DFT results

compound	symmetry	case	functional	remark	top zone-centre optical mode [cm-1]	experiment
L12 Ni$_3$Ge	Pm$\bar{3}$m, #221	uniaxial strain ε = -0.8% along [111]	PET-OMat-S (machine-learned potential)	without LO-TO splitting	291	-
Mg$_3$CdSTe$_3$	R3m, #160	-	PBEsol+D3(BJ)	without LO-TO splitting	323	-
In$_2$SnS	I$\bar{4}$2d, #122	biaxially strained by +1.5% in the (001) plane	SOGGA	without LO-TO splitting	229	-
Mo2VC	P63/mmc	-	PET-OMat-S (machine-learned potential)	without LO-TO splitting	637	-
Pb$_3$Sn$_2$S$_3$Se$_2$	R3m, #160	pressurized to 0.5 GPa	DFT (r2SCAN)	without LO-TO splitting	231	-
delafossite silver aluminum oxide	R$\bar{3}$m, #166	-	DFT (r2SCAN)	without LO-TO splitting	713	highest zone-centre phonon 711 cm⁻¹ (3-layer polytype, powder, Raman)
Ta$_2$Ti$_2$GeSi	P4mm, #99	[110], [001] shear strain component = +1.5%	DFT (PBEsol)	without LO-TO splitting	419	-
Ga2AlInAs3Sb	Cm	+2% biaxial strain in the (100) plane	PET-OMat-S (machine-learned potential)	without LO-TO splitting	317	-